First-principles data

Au4N3F3 (C2) by PBE => shortest interatomic distance d_min 1.984 Å
AlInGaAs3 (Cc, #9) by r2SCAN => formation enthalpy -0.48 eV atom⁻¹
ordered Si0.25Ge0.75 (010) surface (Imm2, #44), H-terminated 19.6 Å slab by LDA => valence band maximum below the vacuum level 4.23 eV
fluorite-type SrCl2 (Fm-3m, #225) by PBE => computed lowest direct bandgap 5.511 eV [lab value: band gap = 7.5 eV]
2H-ZnS (10-10) surface, 13.1 Å slab by HSE06@PBE => valence band maximum below the vacuum level 6.79 eV [lab value: ZnS (phase not stated): ionisation energy = 7.5 eV (photothreshold)]
Ag, (10-10) film, about 7 Å thick, with Al for the outermost Ag by PBEsol => average nearest-neighbour interatomic distance 2.717 Å, distance between the outermost atomic planes 5.214 Å, first-neighbor distance from a substitutional site to the film's host atoms 2.665 Å
LaCoSi (100) surface (P4/nmm, #129), 10.1 Å slab by vdW-DF-C09 => total magnetic moment per atom 0.00 μB per atom
Zr4CN3 (Pm-3m, #221) by MS2 => DOS within ~0.4 eV of EF 0.275 states/eV per atom
Pt3SSe5 (Cm, #8), 2D sheet, 2L by PBE+D3(BJ) (remark: doubtful) => electron affinity 4.44 eV
Si3C (P3m1, #156) by PBEsol => DOS within ~0.2 eV of EF 0.226 states/eV per atom, average electron speed at the Fermi level 5.064 10⁵ m/s
ordered Hf0.5Zr0.5S2 (C2/m, #12), 2D sheet, 1 layer thick by PET-OMAD-S+D3(BJ) (machine-learned potential) => cleaving energy 0.67 J/m^2
Ga2Al4As2PSb3 (Pm, #6) by PW91 (remark: doubtful: it includes the strain energy of another functional's geometry) => enthalpy of mixing ΔH_mix from the Pm end members Ga2Al4As3Sb3 and Ga2Al4P3Sb3 2.063 meV per atom
SnC (P3m1, #156), gallium dopant on a tin site (GaSn) (site 1 of 5), 1 out of 15 by r2SCAN+D3(BJ) (remark: doubtful) => total magnetic moment per cell 0.188 μB, largest atomic spin magnetic moment 0.027 μB
wurtzite ZnTe (P63mc) by AM05 => computed lowest direct bandgap 1.348 eV [lab value: ZnTe (P63mc): band gap = 2.3 eV (nanostructure, micro-photoluminescence of single nanowires at room temperature)]
RuNiAl2 (110) surface (P4/mmm, #123), 10.5 Å slab by PBE (remark: doubtful: it includes the strain energy of another functional's geometry) => surface energy γ 1.92 J/m^2
NiO8ICl (R3, #146) by rVV10 => total magnetic moment per atom 0.18 μB per atom